DFT results

PtNiAl2 in I-4m2 was studied in r²SCAN, where its cell volume per atom equals 13 Å^3/atom. K₂NaLaF₆ in I4/m (biaxial ε_∥ = -1.5%, (001) plane) was studied in PBEsol, where its cell volume per atom equals 17 Å^3/atom. Within PBEsol, CaV₂O₄ in Cmcm (remark: not the ground state; doubtful) is found to have a cell volume per atom of 10 Å^3/atom. When CaV2O4 (Pnma) is measured, the volume is 10.54 Å³/atom (diffraction). AgIn₆Sn in P4/mmm was studied in r²SCAN, where its cell volume per atom equals 25 Å^3/atom. ZrNi7 in P-6m2 was studied in GAM, where its cell volume per atom equals 12 Å^3/atom. Within PET-OMat-S (machine-learned potential), CuScF₄ in P4̄3m (P = 4 GPa) is found to have a cell volume per atom of 15 Å^3/atom. Within r²SCAN+D3(BJ)-ATM, Mg₄La₄BiAs₃O₂ in Amm2 is found to have a cell volume per atom of 21 Å^3/atom. Y₂Ni₄AlSi₃ in P4̄m2 (biaxial ε_∥ = -1.6%, (001) plane) was studied in r²SCAN, where its cell volume per atom equals 15 Å^3/atom. Within MACE-MPA-0 (machine-learned potential), Ga₇P₄As₃ in R3m is found to have a cell volume per atom of 22 Å^3/atom. Within PBEsol, Ba2SrRuSe6 in R-3 is found to have a cell volume per atom of 28 Å^3/atom. Within r²SCAN, W₂Hf₂C₃ in C2/m is found to have a cell volume per atom of 13 Å^3/atom. Rb₂AgRuF₆ in Fm3̄m was studied in PBEsol, where its cell volume per atom equals 16 Å^3/atom. Within PBEsol, Sc₃Ni₂Cu in P3̄m1 (biaxial ε_∥ = -1.6%, (0001) plane) is found to have a cell volume per atom of 15 Å^3/atom. Within PBEsol, Co₃PtCu₄ in P2/m (biaxial ε_∥ = +0.8%, (001) plane) is found to have a cell volume per atom of 12 Å^3/atom. Within PBEsol, ordered PbMg₃Se₂Te₁.₅S₀.₅ in Fmm2 (biaxial ε_∥ = -1%, (001) plane) is found to have a cell volume per atom of 31 Å^3/atom. Within PET-OMat-S (machine-learned potential), Co₃GeSi in Cmcm (biaxial ε_∥ = -2.4%, (001) plane) is found to have a cell volume per atom of 12 Å^3/atom.